Calculated properties

MgCdGe2P4 [I-4] was studied in PET-OMAD-S (machine-learned potential) (remark: without LO-TO splitting), where its highest zone-center phonon frequency equals 376 cm-1.
Within PBEsol, trigonal CuGeBi [No. 156] (remark: without LO-TO splitting) is found to have a highest zone-center phonon frequency of 217 cm-1.
Heusler TiPd₂Sn [No. 225] was studied in PBEsol (remark: without LO-TO splitting), where its highest zone-center phonon frequency equals 179 cm-1.
ScZrN [P-6m2] was studied in r²SCAN (remark: without LO-TO splitting), where its highest zone-center phonon frequency equals 540 cm-1.
rhombohedral CdSe (cadmium selenide) [No. 166] was studied in BEEF-vdW (remark: doubtful: it relaxed to a cell whose proportions differ from the given one's by over 8%; without LO-TO splitting), where its highest zone-center phonon frequency equals 188 cm-1.
Within r²SCAN, coloradoite (mercury telluride) (uniaxial strain ε = -0.5% along [110]) (remark: without LO-TO splitting) is found to have a highest zone-center phonon frequency of 102 cm-1. Experimentally, HgTe (zinc blende, F-43m) has a highest zone-centre phonon of 116 cm⁻¹ (film, 1.5 K, resonant Raman scattering).
Within HSE06, orthorhombic Rb₃AuI₂ [No. 71] (remark: without LO-TO splitting) is found to have a highest zone-center phonon frequency of 76 cm-1.
monoclinic V₃Zn₆Al₂Ga [No. 12] (-1.5% (001) biaxial strain) was studied in PET-OMat-S (machine-learned potential) (remark: without LO-TO splitting), where its highest zone-center phonon frequency equals 349 cm-1.
Within HISS, monoclinic NbW₄Mo [No. 12] (remark: without LO-TO splitting) is found to have a highest zone-center phonon frequency of 291 cm-1.
monoclinic Na₂AcYS₄ [No. 10] (P = 4.5 GPa) was studied in r²SCAN (remark: without LO-TO splitting), where its highest zone-center phonon frequency equals 296 cm-1.
hexagonal SiO₂ (silica) [No. 182] (uniaxial strain ε = +2.4% along [0001]) was studied in AM05 (remark: without LO-TO splitting), where its highest zone-center phonon frequency equals 1189 cm-1. As measured, unstrained SiO2 (rutile (stishovite), P42/mnm) has a highest zone-centre phonon of 967 cm⁻¹ (Raman scattering).
CsInW2O8 [P-3m1] (-1% biaxial strain in the (10-10) plane) was studied in PBEsol (remark: without LO-TO splitting), where its highest zone-center phonon frequency equals 1002 cm-1.
Within PBEsol, orthorhombic MoAu [No. 67] (remark: without LO-TO splitting) is found to have a highest zone-center phonon frequency of 228 cm-1.
Within HSE06, rhombohedral HfGeS₂ [No. 166] (remark: without LO-TO splitting) is found to have a highest zone-center phonon frequency of 359 cm-1.
tetragonal CoCu₈ [No. 139] (at the lattice parameters of CoNi₈) was studied in PET-OMat-S (machine-learned potential) (remark: without LO-TO splitting), where its highest zone-center phonon frequency equals 271 cm-1.
Within r²SCAN, Ca2CdTeO6 [R3] (remark: without LO-TO splitting) is found to have a highest zone-center phonon frequency of 707 cm-1.